DFT results

Crystal  Space group  System  Theory  Remark  Result  experimental value
β-quartz SiO₂  -  (0001)-plane biaxial strain: +3%  Tersoff (force field)  -  energy relative to the unstrained cell 8.356 meV/atom; mean in-plane stress, positive in tension 3.149 GPa  -
trigonal ordered In₀.₅Ga₀.₅S₀.₂₅Se₀.₇₅  P3m1  under 2 GPa pressure  PBE+D2  -  theoretical smallest direct gap 0.635 eV  -
monoclinic ordered Sc₀.₈Ga₀.₂N  C2/m  -  PBE  -  theoretical smallest direct gap 1.276 eV  -
tetragonal cadmium vanadium oxide CdVO₃  P4mm  -  SCAN  doubtful: it includes the strain energy of another functional's geometry  formation energy -1.97 eV/atom  -
monoclinic yttrium indium aluminum nitride YInAlN₃  P2₁  -  LDA (VWN)  -  electron effective mass 0.38 m_e  -
orthorhombic ordered NaBiS₁.₅Se₀.₅  Imm2  [001] axis strained by +1.6%, remaining dimensions unchanged  PBE  -  mean distance to the nearest neighbour 2.844 Å; shortest distance from S to its first shell of neighbours 2.818 Å; longest distance from S to its first shell of neighbours 3.356 Å  -
orthorhombic ordered GeHf₀.₅Ti₀.₅O₃  Amm2  -  r²SCAN  -  hole mass (harmonic mean over directions) 0.749 m_e  -
alpha-MgSO₄  -  -  HSE06@PBE  -  theoretical smallest direct gap 7.947 eV  -
tetragonal TaSbS₅  I4mm  -  PBE  -  density 3.173 g/cm³; mean distance to the nearest neighbour 2.359 Å; lattice constant a 6.722 Å; lattice constant c 10.73 Å; mean distance from the S site to its 2 nearest neighbours 2.490 Å  -
orthorhombic ordered WSi₁.₅Ge₀.₅  Amm2  (001)-plane biaxial strain: +2.4%  LDA  -  density of states within about 0.2 eV of the Fermi level 0.123 states/eV per atom  -
tetragonal sodium manganese indium sulfide NaMn₂InS₄  I4̄2m  -  SevenNet-l3i5 (machine-learned potential)  -  volume 24.4 Å³/atom  -
hexagonal vanadium nitride VN  P6₃mc  under 8 GPa pressure  CHGNet 0.3.0 (machine-learned potential)  doubtful: it relaxed to a cell whose proportions differ from the given one's by over 8%  volume 10.2 Å³/atom  VN (Fm-3m) at ambient pressure: volume 8.82 Å³/atom (293 K, diffraction)
tetragonal tin phosphide Sn₂P  I4₁/amd  (001)-plane biaxial strain: +0.75%  r²SCAN  -  theoretical band gap 0.00 eV  -
AuSe  Fm-3m  -  PBE+D3(BJ)  -  volume 20.1 Å³/atom  AuSe (C2/m): volume 23.11 Å³/atom (diffraction)
NbW3Se8  Pmm2  +3.6% uniaxial strain along [100]  GFN1-xTB (tight binding)  -  density of states within about 0.4 eV of the Fermi level 0.310 states/eV per atom; energy relative to the unstrained cell 10.27 meV/atom; uniaxial stress, positive in tension 4.658 GPa  -
tetragonal lead cadmium sulfide PbCdS₂  P4/mmm  -  LAK  -  density of states within about 0.2 eV of the Fermi level 0.073 states/eV per atom  -
trigonal strontium bismuth oxide SrBi₂O₆  P3̄1m  +3% uniaxial strain parallel to [0001]  PBEsol  -  lattice constant a 5.551 Å; lattice constant c 5.506 Å; density 6.798 g/cm³; mean distance to the nearest neighbour 2.174 Å; shortest distance from O to its first shell of neighbours 2.123 Å; longest distance from O to its first shell of neighbours 2.123 Å  unstrained SrBi2O6 (P-31m): a = 5.541, c = 5.34 Å (diffraction)
WMo4S10  Cm  -  LDA  -  theoretical smallest direct gap 1.176 eV  Mo0.8W0.2S2 (alloy, P63/mmc): optical gap 1.82 eV (monolayer, PL emission energy, photoluminescence)
alpha-CsPbI3  Pm-3m  at 4 GPa  PET-OMAD-S+D3(BJ) (machine-learned potential)  -  volume 39.9 Å³/atom  CsPbI3 (Pnma) at ambient pressure: volume 47.46 Å³/atom (295 K, diffraction)
Heusler Rh₂CuSn  -  +3.6% (001) biaxial strain, out-of-plane dimension fixed  PBE  -  lowest optical phonon at the zone centre (negative if imaginary) 122.5 cm⁻¹  -
CrB-type CaSi  Cmcm  -  r²SCAN  -  density 2.381 g/cm³; mean distance to the nearest neighbour 2.765 Å; lattice constant a 4.546 Å; lattice constant b 10.72 Å; lattice constant c 3.903 Å; mean distance from the Si site to its 9 nearest neighbours 2.970 Å  density 2.39 g/cm³, a = 4.59, b = 10.795, c = 3.91 Å (diffraction, on the paper's own axes)
ZrTa2NbN4  Cmmm  at 3 GPa  r²SCAN  -  density of states within about 0.2 eV of the Fermi level 0.367 states/eV per atom  -
tetragonal lead zirconium ruthenium oxide Pb₂ZrRuO₆  P4/mmm  -  PBEsol  doubtful: a missing or small moment may come from starting with too little spin, or none  density of states within about 0.2 eV of the Fermi level 0.357 states/eV per atom; spin polarisation near the Fermi level -2.18 %; largest spin moment on one atom 0.970 μB  -
TaVO4  Cmmm  -  CHGNet 0.3.0 (machine-learned potential)  -  volume 11.5 Å³/atom  -
Sb2Te3  R-3m  -1% biaxial strain in the (0001) plane  PBE+D3(BJ)  -  energy relative to the unstrained cell 1.448 meV/atom; mean in-plane stress, positive in tension -0.749 GPa  -
rhombohedral ordered PbHf₀.₅Ti₀.₅O₃  R3m  -  BLYP  without LO-TO splitting  highest zone-center phonon 759 cm-1  -
orthorhombic ordered Ge₀.₂₅Si₀.₇₅  Pmc2₁  +6.75% [001]/[100] shear strain  LDA  -  lowest optical phonon at the zone centre (negative if imaginary) 73.57 cm⁻¹  -
rock-salt CrN  Fm-3m  -  MACE-MPA-0 (machine-learned potential)  not the ground state  volume 8.7 Å³/atom  volume 8.92 Å³/atom (diffraction)
tetragonal Li₃SbO₄  I4/mmm  (001)-plane biaxial strain: +2.4%  HSEsol  -  theoretical band gap 3.39 eV  -
hexagonal Fe-Ga-Sn compound Fe₆GaSn  P6̄m2  -  SevenNet-l3i5 (machine-learned potential)  -  shear modulus (Hill average) 43.69 GPa; Young's modulus (Hill average) 117.9 GPa; elastic constant C11 189.8 GPa; elastic constant C12 112.7 GPa; elastic constant C13 87.76 GPa; elastic constant C33 216.2 GPa  -
Ge2SSe  -  sheet  PBEsol  -  ionization potential 4.41 eV  -
orthorhombic Pb₂OFCl  Cmme  -  PBE  -  volume 22.0 Å³/atom  volume 20.61 Å³/atom (diffraction)